DFT results

With revPBE, we obtain for BiMn2O5 (space group Pbam) a formation energy from the elements of -1.5 eV atom⁻¹.
With HSEsol, we obtain for SnCoTi (space group No. 216) a formation energy from the elements of -0.3 eV atom⁻¹.
With vdW-DF-cx, we obtain for LuFe2O4 (space group R-3m) a spin magnetic moment μS on the iron atom of 3.33 μ_B.
As measured, Mn2Sb (P4/nmm) has a formation enthalpy of -7.8 kcal/mol (298 K). With rev-vdW-DF2, we obtain for tetragonal dimanganese antimonide a formation energy from the elements of 0.1 eV atom⁻¹.
Calculations on spinel ZnCr2S4 (space group Fd-3m) with PBE+U (remark: the highest polar mode's) yield a TO phonon wavenumber at the Brillouin zone centre of 360 cm-1.
Calculations on B3 beryllium selenide with r2SCANh yield a V/N of 17 A^3/atom.
In the lab, Bi2Se3 (R-3m) shows a cohesive energy of 2.62 eV per atom (heats of formation). With diffusion Monte Carlo, we obtain for rhombohedral bismuth triselenide (geometry: r2SCAN-rVV10) a cohesive energy E_coh of 2.88 eV atom⁻¹.
Measurements on PtCaO3 (Cmcm) find a = 3.126, b = 9.92, c = 7.351 Å (on the paper's own axes). Calculations on post-perovskite PtCaO3 with BLYP yield a cell parameter a of 3.219 Å, a b lattice parameter of 10.133 Å and a unit cell dimension c of 7.500 Å.
Calculations on CsLu7Se11 (space group Cmce) with PBE0 yield a formation energy from the elements of -2.0 eV atom⁻¹.
As measured, Co2B (I4/mcm) has a saturation moment per atom of 0.507 μB (Al2Cu type, bulk magnetic measurements). Calculations on Co2B (space group I4/mcm) with AM05 yield a total magnetic moment per atom of 0.6 μB per atom.
Experiment gives MoN (P63mc) a shear modulus of 190 GPa (ultrasonic sound velocities). With rev-vdW-DF2, we obtain for delta-MoN (space group P63mc) a shear modulus (isotropic average) of 218 GPa, an aggregate Young's modulus of 542 GPa, a ν_iso of 0.241, a second-order elastic constant C11 of 554 GPa, a second-order elastic constant C12 of 197 GPa and a second-order elastic constant C13 of 231 GPa.
Experiment gives K2Ce(PO4)2 (I41/amd) a volume of 15.86 Å³/atom (diffraction). Calculations on K2Ce(PO4)2 (space group I41/amd) with r2SCAN+D3 yield a V/N of 16 A^3/atom.